{"formula": "InAl2B2N5", "sg": "Imm2", "case": "[001] axis strained uniaxially by -3%", "xc": "PBEsol", "lowest Γ-point phonon frequency excluding acoustic modes (imaginary reported as negative) [cm^-1]": 139.5}
{"formula": "AgLaCu", "sg": "P4/nmm", "xc": "PBEsol", "D(E) averaged from about 0.2 eV below to about 0.2 eV above E_F [states/eV per atom]": 0.957, "modulus of rigidity (Hill average) [GPa]": 18.18, "Young's modulus (Voigt–Reuss–Hill average) [GPa]": 49.36, "elastic stiffness c11 [GPa]": 72.48, "elastic stiffness c12 [GPa]": 44.37, "elastic stiffness c13 [GPa]": 51.41}
{"formula": "MgPt6Al", "sg": "P4/mmm", "xc": "HSE06", "remark": "without LO-TO splitting", "highest phonon wavenumber at q = 0 (without LO–TO splitting) [cm^-1]": 294}
{"formula": "Li2SrGeS4", "sg": "I-42m", "xc": "r2SCAN", "remark": "without LO-TO splitting", "highest phonon wavenumber at q = 0 (without LO–TO splitting) [cm^-1]": 396}
{"formula": "2Ha-tantalum diselenide", "case": "[1-100] axis strained uniaxially by +0.8%", "xc": "rev-vdW-DF2", "remark": "without LO-TO splitting", "highest phonon wavenumber at q = 0 (without LO–TO splitting) [cm^-1]": 257}
{"formula": "M-type lutetium tantalate", "sg": "C2/c", "case": "[001] axis strained uniaxially by -0.5%", "xc": "r2SCAN", "lowest Γ-point phonon frequency excluding acoustic modes (imaginary reported as negative) [cm^-1]": 103.4, "average electronic part of the relative permittivity": 4.407, "long-wavelength refractive index n_∞ averaged over polarisation directions": 2.099, "experiment": "unstrained LuTaO4 (M'-type fergusonite, P2/a, P2/c): electronic permittivity 4.18 (ceramic, 300 K, infrared reflectivity fit)"}
{"formula": "WMoPt2", "sg": "I4/mmm", "case": "on the lattice of WMoRh2", "xc": "vdW-DF-cx", "D(E) averaged from about 0.2 eV below to about 0.2 eV above E_F [states/eV per atom]": 0.902, "avg. Fermi velocity v_F [10⁵ m/s]": 3.800}
{"formula": "Hf2Sn", "sg": "I4/mmm", "xc": "PBEsol", "D(E) averaged from about 0.2 eV below to about 0.2 eV above E_F [states/eV per atom]": 0.509, "avg. Fermi velocity v_F [10⁵ m/s]": 3.314, "modulus of rigidity (Hill average) [GPa]": 50.96, "Young's modulus (Voigt–Reuss–Hill average) [GPa]": 134.3, "elastic stiffness c11 [GPa]": 155.9, "elastic stiffness c12 [GPa]": 131.6}
{"formula": "Sc2Pd3Pt", "sg": "R-3m", "xc": "SevenNet-l3i5 (machine-learned potential)", "formation energy from the elements [eV atom⁻¹]": -0.76}
{"formula": "Zr3SeS5", "sg": "R3", "case": "+1% biaxial strain in the (0001) plane, other dimensions held", "xc": "PET-OMAD-S+D3(BJ) (machine-learned potential)", "remark": "without LO-TO splitting", "highest phonon wavenumber at q = 0 (without LO–TO splitting) [cm^-1]": 329}
{"formula": "β-cristobalite silica", "sg": "I-42d", "case": "[100] axis strained uniaxially by +2%", "xc": "LDA", "calculated smallest direct gap [eV]": 6.669, "experiment": "unstrained SiO2 (P42/mnm): optical gap 8.75 eV (single crystal, 290 K, optical absorption threshold)"}
{"formula": "wulfenite (PbMoO4)", "sg": "I41/a", "case": "at 12 GPa", "xc": "LDA", "calculated energy band gap [eV]": 1.96}
{"formula": "AgAuAl2O4", "sg": "P-6m2", "case": "at 5 GPa", "xc": "PET-MAD-S 1.6 (machine-learned potential)", "lattice thermal conductivity (κ_xx + κ_yy + κ_zz)/3 at 300 K [W/mK]": 46.91, "lattice thermal conductivity perpendicular to the c axis at 300 K [W/mK]": 55.28, "κ_L along the c axis at 300 K [W/mK]": 30.15, "average lattice thermal conductivity of the isotopically pure crystal at 300 K [W/mK]": 47.30}
{"formula": "Na2Mg2Si2O7", "sg": "P-31m", "xc": "PBEsol", "remark": "without LO-TO splitting", "highest phonon wavenumber at q = 0 (without LO–TO splitting) [cm^-1]": 1076}
{"formula": "sulvanite-type Cu3VTe4", "sg": "P-43m", "xc": "TM", "formation energy from the elements [eV atom⁻¹]": -0.19}
{"formula": "K3RbBeAs2", "sg": "R3m", "xc": "SevenNet-l3i5+D3(BJ) (machine-learned potential)", "formation energy from the elements [eV atom⁻¹]": -0.42}
{"formula": "Ti6InPb", "sg": "Pm-3", "xc": "PBEsol", "D(E) averaged from about 0.2 eV below to about 0.2 eV above E_F [states/eV per atom]": 1.553, "modulus of rigidity (Hill average) [GPa]": 44.60, "Young's modulus (Voigt–Reuss–Hill average) [GPa]": 118.9, "elastic stiffness c11 [GPa]": 210.0, "elastic stiffness c12 [GPa]": 72.46, "elastic stiffness c44 [GPa]": 33.15}
{"formula": "LuTaP2", "sg": "P6_3/mmc", "xc": "SevenNet-0 (machine-learned potential)", "V/N [Å3/atom]": 17.3}
{"formula": "lead chloride", "sg": "P2_1/m", "case": "under biaxial strain of +1.5% in the (100) plane, other dimensions fixed", "xc": "HSE06+BSE", "remark": "doubtful: the k-points may have missed a band edge, or a crossing of bands", "exciton binding energy (lowest direct state) [eV]": 0.638}
{"formula": "ZnHgIn2F10", "sg": "P-1", "xc": "SevenNet-0 (machine-learned potential)", "V/N [Å3/atom]": 15.7}
{"formula": "Ga2AlN2P", "sg": "Imm2", "case": "ε_biax = +0.8% in the (001) plane", "xc": "PET-MAD-S 1.6 (machine-learned potential)", "energy difference ΔE with respect to the unstrained lattice [meV per atom]": 1.112, "direction-averaged in-plane stress σ_ip (positive for tension) [GPa]": 1.546}
{"formula": "scandium tantalate", "sg": "P2_1/c", "xc": "HSE06", "calculated energy band gap [eV]": 4.24}
{"formula": "orthorhombic tungsten phosphide", "case": "ε_biax = +3% in the (001) plane", "xc": "HSE06", "V/N [Å3/atom]": 14.9, "experiment": "unstrained WP (Pnma): volume 14.39 Å³/atom (diffraction)"}
{"formula": "CuGa3P2Te2", "sg": "P-4m2", "xc": "HSE06", "calculated smallest direct gap [eV]": 1.219}
{"formula": "ordered Mg0.25Hg0.75Te", "sg": "P-4m2", "xc": "PET-MAD-S 1.6 (machine-learned potential)", "V/N [Å3/atom]": 35.1}
{"formula": "La2TaNb3Ru6", "sg": "I4mm", "xc": "PBEsol", "V/N [Å3/atom]": 17.5}
{"formula": "RbCsI2O6", "sg": "Pm", "xc": "HSE06", "unit-cell edge length a [Å]": 4.641, "unit-cell parameter b [Å]": 6.591, "length of lattice vector c [Å]": 6.635, "density [g/cm3]": 4.649, "mean nearest-neighbor separation [Å]": 2.075, "interaxial angle β in the conventional cell [deg]": 90.66}
{"formula": "CdI2-type tin diselenide", "xc": "r2SCAN+rVV10", "V/N [Å3/atom]": 26.4, "experiment": "volume 25.64 Å³/atom (diffraction)"}
{"formula": "RbVI3", "sg": "P6_3/mmc", "case": "lattice parameters set to CsVI3 values", "xc": "PBEsol", "largest on-site spin moment [μ_B]": 2.703, "experiment": "unstrained RbVI3 (P63/mmc): ordered moment 1.4 μB (for V, extrapolated to 0 K)"}
{"formula": "RePd2", "sg": "Cmcm", "case": "lattice parameters set to ReNi2 values", "xc": "HISS", "D(E) averaged from about 0.2 eV below to about 0.2 eV above E_F [states/eV per atom]": 0.353}
{"formula": "Nb5TaC3N3", "sg": "P3m1", "xc": "HSE06", "V/N [Å3/atom]": 10.7}
{"formula": "LiCd2GaO4", "sg": "I-42m", "xc": "PBEsol", "Debye temperature from elastic wave velocities [K]": 300.8}